Simulation summary

## zinc-blende GaAs [F-43m]
MS2 results
a-axis lattice constant: 5.657 Å
measured: a = 5.65 Å (300 K)

## α-aluminum(III) oxide
HSEsol results
enthalpy of formation: -3.27 eV/atom
measured: formation enthalpy -1675.7 kJ/mol, or -3.4735 eV/atom (rhombohedral, 298 K)

## orthorhombic caesium lead bromide
LAK, Reuss's bound, as under hydrostatic pressure results
remark: it relaxed far from the starting structure
bulk modulus B0: 18 GPa
measured: bulk modulus 15.5 GPa

## CaB4O7 [P21/c]
PBE+D3 results
enthalpy of formation: -2.64 eV/atom
measured: formation enthalpy -798.8 kcal/mol (single crystal, 298 K)

## Cd4As2Br3 [Pa-3]
optB88-vdW results
calculated electronic band gap: 0.91 eV

## monoclinic TaNi₃
PBE results
a-axis lattice constant: 4.546 Å
unit-cell edge length b: 5.127 Å
c: 8.654 Å
lattice parameter β: 100.82 deg
measured: a = 4.532, b = 5.125, c = 8.632 Å (quoted cell, on the paper's own axes)

## sulvanite (Cu₃VS₄)
r²SCAN+rVV10 results
frequency of the highest optical mode at Γ with LO–TO splitting: 459 cm-1

## tausonite (strontium titanium trioxide)
PBE results
effective isotropic shear modulus μ: 109 GPa
polycrystalline Young's modulus E: 269 GPa
Poisson's ratio of a randomly oriented polycrystal: 0.237
C11: 314 GPa
C12: 98.7 GPa
C13: 98.7 GPa
measured: shear modulus 115 GPa, Young's modulus 267 GPa, Poisson's ratio 0.237, C11 311.6 GPa (cubic perovskite, single crystal, 295 K, resonant ultrasound spectroscopy), C12 102.5 GPa (single crystal, 293 K, ultrasonic)

## corundum-type Mg₄Ta₂O₉ [P3̄c1], on the r2SCAN+D4 structure
r2SCAN results
ε∞: 3.59

## rhombohedral dibismuth tritelluride
PBE results
remark: the highest of several in any direction
longitudinal-optical (LO) phonon frequency at the Brillouin zone center: 135 cm-1

## CaCu5-type lanthanum pentanickel
BLYP results
a-axis lattice constant: 5.099 Å
c: 4.042 Å
measured: a = 5.013, c = 3.986 Å (CaCu5 type, 298 K, X-ray diffraction)

## kotoite-type trimagnesium diborate
r2SCAN results
a-axis lattice constant: 4.499 Å
unit-cell edge length b: 5.390 Å
c: 8.411 Å
measured: a = 4.497, b = 5.398, c = 8.416 Å (diffraction, on the paper's own axes)

## MnPt [P4/mmm]
r2SCAN results
atomic volume: 14.7 Å³ per atom
measured: volume 13.79 Å³/atom (diffraction)

## scheelite lithium yttrium tetrafluoride
HSEsol results
C33: 176 GPa
C44: 42.6 GPa
C66: 24.9 GPa
measured: C33 156 GPa (ultrasonic), C44 40.6 GPa (ultrasonic), C66 17.7 GPa (single crystal)

## nickel(II) chromite (NiCr₂O₄) [Fd3̄m]
r²SCAN0 results
remark: in its own antiferromagnetic order
net magnetic moment μ: 0.00 Bohr magnetons per atom
measured: saturation moment per atom 0.0471 μB (spinel)

## Th3P4-type La₃Te₄
revTPSS results
atomic volume: 31.8 Å³ per atom
measured: volume 31.79 Å³/atom (diffraction)

## zinc-blende beryllium telluride, on the r2SCAN structure
HISS results
calculated minimum direct band gap: 4.88 eV
measured: smallest direct gap 4.1 eV (zinc blende, 300 K, optical reflection)

## CsTmCdTe3 [Cmcm]
vdW-DF2 results
atomic volume: 40.7 Å³ per atom
measured: volume 36.54 Å³/atom (293 K, diffraction)

## Li₂MoO₃(TeO₃) [P2₁/c], on the r2SCAN structure
PBE0 results
calculated electronic band gap: 5.00 eV

## wurtzite magnesium telluride
revPBE results
a-axis lattice constant: 4.650 Å
c: 7.563 Å
measured: a = 4.53, c = 7.38 Å (wurtzite)

## B2 iron monoaluminide
r²SCANh results
site-resolved spin magnetic moment of Fe: 2.68 μ_B
measured: ordered moment 0 μB (for Fe)

## perovskite terbium manganite, on the r2SCAN+D3 structure
HSE06 results
remark: on the structure from r²SCAN+D3
ε∞: 4.94
measured: electronic permittivity 5.37 (orthorhombic distorted perovskite, single crystal, along b, infrared reflectivity)

## AlV₄S₈ [F4̄3m]
PBE+U results
site-resolved spin magnetic moment of V: 1.69 μ_B

## α-beryllium monoxide
rev-vdW-DF2 results
bulk modulus B0: 214 GPa
measured: bulk modulus 220 GPa (room temperature or extrapolated to static limit)